Simulation summary

- SnSi11 [Pmm2], at the lattice parameters of GeSi11: DFT (LDA) (remark: doubtful: the gap is so narrow that the bands may be crossed or inverted) computed band gap 0.04 eV
- B20 cobalt monosilicide [P2_13], +2.4% biaxial strain parallel to (001): DFT-PBEsol (remark: without LO-TO splitting) highest zone-center phonon 431 cm-1 [experiment: unstrained CoSi (P213): highest zone-centre phonon 420 cm⁻¹ (single crystal, infrared reflectivity)]
- LuTaO4 (lutetium tantalate) [P2/c]: HSE06@PBE computed band gap 6.30 eV
- Hf4CN2 [I4/mmm]: DFT-PBEsol volume 13.2 Å³/atom
- GeSi7 [Pmm2], applied [100]–[010] shear of +1.5%: DFT-HSE06 computed band gap 1.06 eV
- ZrPt2Se6 [P-3m1], +2% uniaxial strain along [1-100], other dimensions held: GFN1-xTB (tight binding) (remark: doubtful: it relaxed to a cell whose proportions differ from the given one's by over 8%) density of states within about 0.2 eV of the Fermi level 0.467 states/eV per atom, energy relative to the unstrained cell 1.863 meV/atom, uniaxial stress, positive in tension 1.385 GPa
- KLiTa2O6 [R3]: AM05 computed band gap 4.59 eV
- Li2In2SeS3 [C2]: DFT-r2SCAN volume 23.7 Å³/atom